r²SCAN run on Sr3CaFe4O8 in Pmmm finished: maximum site-projected spin moment = 3.580 Bohr magnetons
PBEsol+U run on Li2MnF6 in P-31c, trigonal, under uniaxial strain of +4.5% in the [0001] direction, other dimensions fixed finished: maximum site-projected spin moment = 2.862 Bohr magnetons
GGA-PBE run on Ti2CoSi in F-43m, +2% biaxial strain in the (001) plane, other dimensions held finished: maximum site-projected spin moment = 1.153 Bohr magnetons, E_strain = 9.123 meV atom⁻¹, mean biaxial stress (tension positive) = 6.388 GPa
r²SCAN run on CdFeTe3O8 in C2, monoclinic finished: maximum site-projected spin moment = 3.650 Bohr magnetons
HSE06 run on WFe2Al in I4/mmm, tetragonal finished: maximum site-projected spin moment = 2.426 Bohr magnetons
r2SCAN0 run on CdMnTe2 in Cm, +3.6% uniaxial strain along [010] finished: maximum site-projected spin moment = 4.507 Bohr magnetons
PW91 run on Bi2FeAlO6 in P4/mmm, tetragonal (remark: doubtful) finished: maximum site-projected spin moment = 2.245 Bohr magnetons
revTPSS run on Nd2AlGaO6 in R-3, rhombohedral finished: maximum site-projected spin moment = 2.787 Bohr magnetons
r²SCAN run on BaTa2V2O11 in R-3m, rhombohedral finished: maximum site-projected spin moment = 0.000 Bohr magnetons
GGA-PBE run on wolframite NiWO4 finished: maximum site-projected spin moment = 1.551 Bohr magnetons [measured: ordered moment = 2.25 μB (single crystal, for Ni, single-crystal neutron diffraction)]
r²SCAN run on HgP2Cr2O8 in Fddd, orthorhombic finished: maximum site-projected spin moment = 3.650 Bohr magnetons
TASK run on CuAlCr4S8 in F-43m, cubic, at p = 6 GPa finished: maximum site-projected spin moment = 3.015 Bohr magnetons [measured: CuAlCr4S8 (F-43m) at ambient pressure: ordered moment = 2.2 μB (for Cr, 2 K, powder neutron diffraction)]
PBE+U run on Li2NiMn3O8 in R-3m, rhombohedral, (0001) in-plane biaxial strain of +1% (remark: not the ground state) finished: maximum site-projected spin moment = 2.871 Bohr magnetons [measured: LiNi0.5Mn1.5O4 (P4332): ordered moment = 2.8 μB (for Mn, at 5 K, by neutron diffraction, on a powder)]
r²SCAN run on LiReSbBi in I4/mmm, tetragonal (remark: doubtful) finished: maximum site-projected spin moment = 0.547 Bohr magnetons
r²SCAN run on LiCrGe3O8 in Pc, monoclinic finished: maximum site-projected spin moment = 2.830 Bohr magnetons
GGA-PBE run on Fe2PdZn in Pmm2 finished: maximum site-projected spin moment = 2.610 Bohr magnetons
r²SCAN run on MnP3O9 in Cc, monoclinic finished: maximum site-projected spin moment = 3.770 Bohr magnetons
GGA-PBE run on ErNbO4 in Cmmm, orthorhombic finished: maximum site-projected spin moment = 2.872 Bohr magnetons
r²SCAN run on RbCdFeF6 in Imma finished: maximum site-projected spin moment = 4.260 Bohr magnetons
PBE+U run on EuNi2Al3 in Cmcm finished: maximum site-projected spin moment = 6.730 Bohr magnetons
PBEsol+U run on BaFe2S4 in P6322, +2% uniaxial strain along [11-20] finished: maximum site-projected spin moment = 3.512 Bohr magnetons
PW91 run on KMnH3 in Pm-3m, cubic finished: maximum site-projected spin moment = 4.006 Bohr magnetons
PBE+U run on Rh3CoO6 in Amm2, orthorhombic finished: maximum site-projected spin moment = 2.660 Bohr magnetons
r²SCAN run on MnFe4O7 in C2/c, monoclinic finished: maximum site-projected spin moment = 4.470 Bohr magnetons